Computed values

crystal  symmetry  case  measured  method  remark  result
GePbC  #46  under an applied pressure of 9 GPa  -  r²SCAN  -  calculated E_gap 0.00 eV
Sn4CuAgNi2  #164  -  -  LAK  -  N(E) within ~0.2 eV of EF 0.378 states/eV per atom
NiPO4 (nickel(III) phosphate)  #88  under an applied pressure of 6 GPa  -  r²SCAN  -  N(E) within ~0.4 eV of EF 0.341 states/eV per atom; electron spin polarization in an energy window around EF -96.18 %; maximum local spin moment 1.990 μB
ordered Ge0.5Sn0.5Te  #123  -  -  GGA-PBEsol  -  volume 28.5 A^3/atom
SnH3Cl  #36  -  -  HSE06+D3  -  ρ_calc 2.748 g/cm3; mean distance to the closest neighbouring atom 1.852 Å; lattice parameter along the a axis 7.914 Å; lattice parameter b 5.685 Å; c-axis length 8.442 Å; ⟨d⟩ from the Sn site to its 3 NNs 1.688 Å
Mg3N2 (magnesium nitride)  #164  (11-20) in-plane biaxial strain of +3%  -  TM  -  hole effective mass (harmonic mean over directions) 0.360 mₑ; strain energy per atom 12.19 meV atom⁻¹; direction-averaged in-plane stress σip (positive for tension) 5.648 GPa
cubic perovskite NbSrO3  #221  (001) in-plane biaxial strain of +2%  -  GGA-PBEsol  -  calculated E_gap 0.00 eV
layered lithium niobite  -  -3.6% uniaxial strain parallel to [11-20]  -  r²SCAN  -  effective mass of electrons 1.28 mₑ
SbSnPS6  #146  -  -  GGA-PBEsol  -  calculated E_gap 0.00 eV
Sn3BaS4  #65  -  -  GGA-PBEsol  -  G_VRH 25.99 GPa; modulus of elasticity (Hill average) 67.70 GPa; polycrystalline Poisson's ratio ν (Hill average) 0.302; longitudinal sound velocity vl (polycrystalline) 4.285 km/s; speed of sound (shear waves, polycrystal) 2.281 km/s; Debye temperature from elastic wave velocities 256.7 K
Sc2HfLa6  #12  -  -  r²SCAN  -  N(E) within ~0.4 eV of EF 1.245 states/eV per atom
LiCN (lithium cyanide)  #9  under an applied pressure of 0.5 GPa  LiCN (Pnma) at ambient pressure: volume = 17.69 Å³/atom (diffraction)  vdW-DF-C09  -  volume 13.8 A^3/atom
Zn5ZrSc4  #123  -  -  BEEF-vdW  -  N(E) within ~0.2 eV of EF 0.974 states/eV per atom
KH2PO3S  Cm  -  -  GGA-PBEsol  doubtful  hole effective mass (harmonic mean over directions) 6.846 mₑ
Al12Pt3Co  #123  -  -  r²SCAN  doubtful: it includes the strain energy of another functional's geometry  heat of formation -0.43 eV per atom
Al2AgS4  #111  -  -  GGA-PBEsol  -  heat of formation -0.73 eV per atom
CaMg2Au2  I4/mmm  -  -  PBEsol+D3(BJ)  doubtful: it includes the strain energy of another functional's geometry  heat of formation -0.58 eV per atom
Al2BeSiN4  #121  -  -  r²SCAN  -  effective mass of electrons 0.37 mₑ
B20 manganese monogermanide  -  -3% uniaxial strain parallel to [001]  -  MACE-MPA-0 (machine-learned potential)  -  strain energy per atom 7.879 meV atom⁻¹; uniaxial stress σ (positive in tension) -6.299 GPa
SnCu4Sb  #99  -  -  SevenNet-l3i5 (machine-learned potential)  -  B0 96 GPa
PtNi3Co2Ge6  #6  constrained to the Co2Ni3PtSi6 lattice  -  r²SCAN  -  calculated E_gap 0.00 eV
CuNi5  #123  -  -  GGA-PBEsol  -  net magnetic moment μ 0.44 μ_B/atom
Sn4In3  #12  -  -  GGA-PBEsol  -  ⟨d⟩ from the In site to its 8 NNs 3.121 Å
Mg2Hg2S3Te  R3m  -  -  r²SCAN  -  softest optical mode frequency at q = 0 (negative if unstable) 20.54 1/cm
FeLi4P2  #71  -  -  MACE-MPA-0 (machine-learned potential)  -  G_VRH 9.46 GPa; modulus of elasticity (Hill average) 23.64 GPa; polycrystalline Poisson's ratio ν (Hill average) 0.249; longitudinal sound velocity vl (polycrystalline) 4.150 km/s; speed of sound (shear waves, polycrystal) 2.399 km/s; Debye temperature from elastic wave velocities 287.4 K
Li2Ga3AlIn2  Immm  -  -  HSE  -  volume 18.8 A^3/atom
HfSnPtTe6  P3m1  -  -  r2SCAN+rVV10  -  calculated E_gap 0.00 eV
La5BaSe8  #82  -  -  r2SCAN+D4  -  heat of formation -2.35 eV per atom
CS2  Pbcn  at 0.5 GPa  -  r2SCAN+D3(BJ)  -  calculated E_gap 2.89 eV
Pb2GeTe4  P21/m  -  -  GGA-PBEsol  -  volume 31.7 A^3/atom
Si8Ge3C3Sn2  #6  under an applied pressure of 3 GPa  -  r²SCAN  -  N(E) within ~0.4 eV of EF 0.099 states/eV per atom
FeTi2Si2  P4/mbm  +0.5% biaxial strain in the (100) plane  -  GGA-PBEsol  -  calculated E_gap 0.00 eV